[DFT (r2SCAN)] TiGeO4 (#14): volume per atom = 9.9 Å³/atom
[DFT (r2SCAN)] Tl2B12H12 (#202): volume per atom = 11.8 Å³/atom
[r²SCAN+rVV10] RbAuBr3 (C2/m): volume per atom = 32.4 Å³/atom; vs lab value: volume 33.93 Å³/atom (diffraction)
[DFT (r2SCAN)] cotunnite-type BaH2: volume per atom = 18.5 Å³/atom; vs lab value: volume 18.54 Å³/atom (diffraction)
[DFT (r2SCAN)] high-pressure orthorhombic FeP4: volume per atom = 14.1 Å³/atom; vs lab value: volume 14.13 Å³/atom (diffraction)
[DFT (r2SCAN)] monoclinic double perovskite NbSmSr2O6: volume per atom = 14.5 Å³/atom
[DFT (r2SCAN)] LaSnSbO6 (P312): volume per atom = 14.3 Å³/atom
[DFT (r2SCAN)] BaZn2V2O8 (P-3): volume per atom = 16.7 Å³/atom
[DFT (r2SCAN)] Pd2PrO4 (#88): volume per atom = 12.7 Å³/atom
[r²SCAN+rVV10] Ag2SnTeSe2 (Cmc21): volume per atom = 29.2 Å³/atom
[r²SCAN+rVV10] YBr3 (#148): volume per atom = 34.2 Å³/atom
[r²SCAN+U] SnCoZnO4 (#74): volume per atom = 11.6 Å³/atom
[DFT (r2SCAN)] Ca2B2O5 (#14): volume per atom = 12.0 Å³/atom; vs lab value: volume 12.04 Å³/atom (diffraction)
[r²SCAN+rVV10] NiGd6Te2 (#189): volume per atom = 27.0 Å³/atom
[DFT (r2SCAN)] BaBiO5As (#2): volume per atom = 17.3 Å³/atom
[r²SCAN+rVV10] PrOBr (#129): volume per atom = 20.7 Å³/atom; vs lab value: volume 20.59 Å³/atom (293 K, diffraction)
[DFT (r2SCAN)] Tm3NdS6 (#11): volume per atom = 22.9 Å³/atom
[r²SCAN+rVV10] C6H6Li2O6 (C2/m): volume per atom = 8.7 Å³/atom; vs lab value: volume 9.11 Å³/atom (293 K, diffraction)
[DFT (r2SCAN)] SrLa2O4 (Pnma): volume per atom = 16.7 Å³/atom
[DFT (r2SCAN)] BaSbF7 (#2): volume per atom = 14.8 Å³/atom
[r²SCAN+U] Mn3TeO8 (P1): volume per atom = 10.3 Å³/atom
[r²SCAN+U] FeBa3SbO7 (#107): volume per atom = 15.1 Å³/atom
[DFT (r2SCAN)] Cu2YbSi2 (#139): volume per atom = 15.5 Å³/atom
[DFT (r2SCAN)] AlCaSiN3 (#4): volume per atom = 11.7 Å³/atom